PtTe2 in P63mc by v2-sregTM -> density of electronic states g(E) within roughly 0.2 eV on either side of the Fermi level 0.334 states/eV per atom
C$_4$H$_{10}$Se in P1 by r²SCAN+D3(BJ) -> computed smallest direct gap 3.927 eV
Au$_5$ZnP in P4/mmm by GGA-PBEsol (remark: without LO-TO splitting) -> ω$_{max}$(Γ) 226 cm⁻¹
C$_3$H$_7$NO$_2$ in P$\bar{1}$ by r²SCAN+D3(BJ)-ATM (remark: doubtful) -> m$_h$* (harmonic average over directions) 7.687 m₀
NiCr$_5$Te$_8$ in P2/m, ε$_{biax}$ = -1.5% in the (001) plane by GGA-PBEsol -> density of electronic states g(E) within roughly 0.4 eV on either side of the Fermi level 0.509 states/eV per atom, spin polarization P close to the Fermi level 34.50 %, largest on-site spin moment 2.989 μB, strain energy 3.125 meV per atom, average in-plane stress (tensile positive) -1.442 GPa
YLuAsSb in R3m by GGA-PBEsol -> C13 55.28 GPa, C33 118.8 GPa, C44 66.17 GPa, isotropic Poisson ratio (VRH) 0.245, longitudinal wave velocity of the polycrystalline aggregate 4.240 km/s, polycrystalline transverse sound velocity 2.464 km/s
GaIr$_3$Mg$_2$ in R$\bar{3}$m by SevenNet-l3i5 (machine-learned potential) -> formation energy per atom -0.4 eV per atom
Ni$_2$PtGe$_4$ in R$\bar{3}$m, ε$_{biax}$ = +2.4% in the (0001) plane by HSE06 hybrid DFT -> computed electronic band gap 0.0 eV
BaVH6 in R-3 by GGA-PBEsol -> net magnetization 0.1 μB/atom
MnMg$_3$O$_4$ in Pmmm by PET-OMat-S (machine-learned potential) -> mean atomic volume 10 Å³/atom
AgPt7 in R-3m by mBEEF (remark: doubtful: it includes the strain energy of another functional's geometry) -> formation energy per atom 0.0 eV per atom
UAs in Fm-3m by r2SCAN meta-GGA -> mean atomic volume 26 Å³/atom [measured: volume = 23.96 Å³/atom (diffraction)]
TaS2 in R-3m, +3.6% uniaxial strain along [11-20] by r²SCAN+D3(BJ) -> mean atomic volume 20 Å³/atom [measured: unstrained TaS2 (Fmm2): volume = 35.06 Å³/atom (diffraction)]
Pt$_7$Co in Fm$\bar{3}$m by r²SCAN+rVV10 -> net magnetization 0.6 μB/atom
NiV in Amm2 by MS-B86bl (remark: doubtful: it includes the strain energy of another functional's geometry) -> formation energy per atom -0.1 eV per atom
Hg$_2$Zn$_2$Cd$_2$S$_3$Se$_3$ in P1, P1 ordered phase, 75% dissimilar pairs by Stillinger-Weber (force field) -> G$_{Hill}$ 29.20 GPa, Young's modulus E in the Hill approximation 76.09 GPa, largest normal-mode wavenumber at the simulation cell's Brillouin-zone center 417.2 cm⁻¹, energy relative to the ordered Cm structure -5.314 meV per atom, isotropic Poisson ratio (VRH) 0.303, longitudinal wave velocity of the polycrystalline aggregate 4.107 km/s
Al$_5$IrCo$_4$ in P4/mmm by MACE-MPA-0 (machine-learned potential) -> lowest Γ-point phonon frequency excluding acoustic modes (imaginary reported as negative) 80.32 cm⁻¹
Pd$_3$NiFe$_{12}$ in Pm$\bar{3}$m by HSE06 hybrid DFT (remark: doubtful: it includes the strain energy of another functional's geometry) -> formation energy per atom -0.1 eV per atom
iron monosulfide in P$\bar{6}$m2, using the TiS cell parameters by GGA-PBEsol -> net magnetization 1.4 μB/atom
Ru3CoAl4 in I4/mmm, +1% biaxial strain in the (110) plane by r2SCAN meta-GGA -> mean atomic volume 13 Å³/atom
BiSnAg$_2$ in P3m1 by SevenNet-l3i5 (machine-learned potential) -> formation energy per atom 0.1 eV per atom
Cu2HgTiS4 in I-42m, +2.25% uniaxial strain along [100], other dimensions held by GGA-PBEsol (remark: doubtful: the gap is so narrow that the bands may be inverted) -> conduction-band effective mass 0.64 m₀
Bi3InS6 in R-3m, R-3m order with 17% unlike pairs by PET-OMat-S+D3(BJ) (machine-learned potential) -> incompressibility 36 GPa
Cu$_7$W in Fm$\bar{3}$m by r2SCAN meta-GGA -> lowest Γ-point phonon frequency excluding acoustic modes (imaginary reported as negative) 68.01 cm⁻¹
carbon ditelluride in Pbcn by r2SCAN meta-GGA -> computed electronic band gap 1.2 eV
PdFe$_3$ in Immm by EAM (force field) -> lowest Γ-point phonon frequency excluding acoustic modes (imaginary reported as negative) 108.3 cm⁻¹
Mo$_5$VGe$_2$ in P$\bar{4}$m2 by MACE-MPA-0 (machine-learned potential) -> mean atomic volume 15 Å³/atom
lead metagermanate in Pmmn by HSE06+BSE -> reflectance R at λ = 589 nm 17.39 %, 589 nm refractive index 2.431 [measured: PbGeO3 (phase not stated): refractive index = 2.042 (mean index)]
BaTiP2 in Cmcm by MACE-MPA-0+D3(BJ) (machine-learned potential) (remark: without LO-TO splitting) -> ω$_{max}$(Γ) 383 cm⁻¹
RbNa2Au3BiAs in R3m by SevenNet-0 (machine-learned potential) (remark: doubtful: it relaxed to a cell whose proportions differ from the given one's by over 8%) -> formation energy per atom -0.4 eV per atom
Sn$_3$SiC in Ima2, under an applied pressure of 1 GPa by DFT-LDA (remark: doubtful) -> density of electronic states g(E) within roughly 0.2 eV on either side of the Fermi level 0.297 states/eV per atom
Be2Zn5S7 in R3m, +1% biaxial strain in the (0001) plane by Hartree-Fock -> computed electronic band gap 10.5 eV